zinc hexafluorotitanate (ZnTiF6) in Fm-3m, No. 225, ε_biax = -3% in the (001) plane
functional: r2SCAN50
computed minimum direct energy gap: 10.82 eV

hafnium oxide (HfO2) in Pmn21, No. 31, strained +3.38% in shear between [100] and [010]
functional: GW (G₀W₀@LDA)
computed minimum direct energy gap: 5.925 eV
experiment: unstrained HfO2 (monoclinic, P21/c): smallest direct gap 5.61 eV (powder, 300 K, diffuse reflectance)

ordered Sn0.5Si0.5O2 in Cmmm, No. 65, +2% [001] uniaxial strain, lateral dimensions fixed
functional: v2-sregTM
computed minimum direct energy gap: 2.318 eV

spinel GeSi2N4, under 5 GPa pressure
functional: HSE
computed minimum direct energy gap: 4.907 eV

B1 Br1 Mg2 N2 in C2/c, No. 15
functional: HSE
computed minimum direct energy gap: 5.095 eV

Ge4 Si7 Sn1 in P3m1, No. 156
functional: HISS
computed minimum direct energy gap: 0.937 eV
harmonic mean of the directional hole effective masses: 0.208 m0

chalcopyrite zinc tin phosphide, +2% equibiaxial strain in (001), other strain components zero
functional: HSE
computed minimum direct energy gap: 1.496 eV
experiment: unstrained ZnSnP2 (I-42d): band gap 1.66 eV (298 K, direct)

hexagonal InGaO3, strained +2.25% in shear between [0001] and [11-20]
functional: WC
computed minimum direct energy gap: 1.759 eV
experiment: unstrained InGaO3 (β-Ga2O3 type, C2/m): band gap 3.3 eV (approximate)

In2AlGaS4 in Cm, -0.5% biaxial strain in the (010) plane
functional: DD-r2SCANH
computed minimum direct energy gap: 2.165 eV

ordered In0.75Al0.25Sb in Pm, No. 6
functional: HSE
computed minimum direct energy gap: 0.716 eV

Al1 Ca1 O1 P1 in P63mc, No. 186
functional: N12-SX
computed minimum direct energy gap: 4.063 eV

magnesium germanium nitride (MgGeN2) in Cm, No. 8
functional: HSE
computed minimum direct energy gap: 2.808 eV
experiment: MgGeN2 (Pna21): band gap 4.28 eV (film, optical transmittance)

ordered Mg0.625Cd0.125Zn0.25O in P4/mmm, No. 123
functional: LMBJ
computed minimum direct energy gap: 4.846 eV

MgCd2ZnO4 in Imma
functional: GGA-PBEsol
computed minimum direct energy gap: 0.362 eV

BaNb2O6 in P4/mmm
functional: TM
computed minimum direct energy gap: 2.012 eV
experiment: BaNb2O6 (C2221): band gap 3.84 eV (powder, diffuse reflectance)

InGaAl3P5 in R3m
functional: r2SCAN+rVV10
computed minimum direct energy gap: 1.743 eV

ordered Cd0.5Zn0.5Se in P63mc, No. 186
functional: HISS
computed minimum direct energy gap: 2.107 eV
experiment: Cd0.5Zn0.5Se (alloy, F-43m): band gap 2.1 eV (experimental value quoted from Adachi's 2009 compilation)

ordered Mg0.5Cd0.25Zn0.25O in I-42m, No. 121
functional: PBE0
computed minimum direct energy gap: 3.705 eV

Sr3Lu4O9 in R32, on the lattice of Ba3Lu4O9
functional: HISS+SOC
computed minimum direct energy gap: 5.226 eV

CdHg2ZnTeS3 in Amm2, +4.5% shear strain between [010] and [001]
functional: B1WC
computed minimum direct energy gap: 0.847 eV

Sb1 Se3 Tl3 in R3m, No. 160, cell parameters taken from Tl3AsSe3
functional: TPSSh
computed minimum direct energy gap: 1.067 eV

ordered Hg0.25Zn0.75S0.25Te0.75 in R3m, No. 160
functional: HSE
computed minimum direct energy gap: 0.529 eV

S3 Se3 Sn2 Ti1 in P3m1, No. 156
functional: rVV10
computed minimum direct energy gap: 0.345 eV

Pb3 Sn2 Te6 Zn1 in Amm2, No. 38, cell parameters taken from Pb3CdSn2Te6
functional: HSE
remark: doubtful
computed minimum direct energy gap: 1.204 eV